Computed values

Cu2Te3 [Pmma], (101) surface by DFT-r2SCAN => surface energy per unit area 0.2 J/m^2
Ca2Sb2S5 [P21/c] by r2SCAN+rVV10 => atomic volume 25 Å³ per atom [experimental value: volume = 25.33 Å³/atom (diffraction)]
Cu₃Cr₄Te₈ [Imm2] by r2SCAN, for the best-conducting or the mean polarisation (remark: above a zero of ε1 at 0.45 eV that is too damped to count) => energy of the lowest-lying plasmon mode for the most conducting or the mean polarization 16.74 eV
tetragonal Ruddlesden–Popper La4310 (101) by DFT-r2SCAN => surface energy per unit area 1.4 J/m^2